[r2SCAN+rVV10] RbBe2Sb2 (I4/mmm, #139): volume per atom = 24.5 Å3/atom
[r²SCAN] MgIn2O4 (Imma): volume per atom = 12.5 Å3/atom
[HSE] KMgP (P4/nmm): volume per atom = 24.9 Å3/atom
[r2SCAN+U] Li2CrO2F (P6_3/mmc, #194): volume per atom = 8.6 Å3/atom
[r²SCAN] Yb2InSn2 (P4bm, #100): volume per atom = 27.4 Å3/atom
[r2SCAN+rVV10] Au2Tl2Br (I4/mmm): volume per atom = 26.5 Å3/atom
[r²SCAN] CaTaN2 (R-3m, #166): volume per atom = 12.0 Å3/atom
[r²SCAN] HfTi4Ru3 (Im-3m, #229): volume per atom = 15.4 Å3/atom
[r²SCAN] Ga2AlP3 (Cmc2_1, #36): volume per atom = 20.4 Å3/atom
[r2SCAN+D4] GaONCl4 (P1, #1): volume per atom = 25.2 Å3/atom
[r²SCAN] YSc2S3 (P6_3/mmc, #194): volume per atom = 18.9 Å3/atom
[GGA-PBEsol] BaHCl (P4/nmm): volume per atom = 22.2 Å3/atom [measured: volume 23.29 Å³/atom (diffraction)]
[r2SCAN+rVV10] Tl2Se3(PF6)2 (P-1): volume per atom = 17.4 Å3/atom
[r²SCAN] Ti2Ir2AlB2 (Cmmm, #65): volume per atom = 11.7 Å3/atom
[r2SCAN+rVV10] Zn2AlPS2 (Imm2, #44): volume per atom = 19.7 Å3/atom
[r²SCAN] KTmPb2 (P4/mmm, #123), non-spin-polarized: volume per atom = 30.8 Å3/atom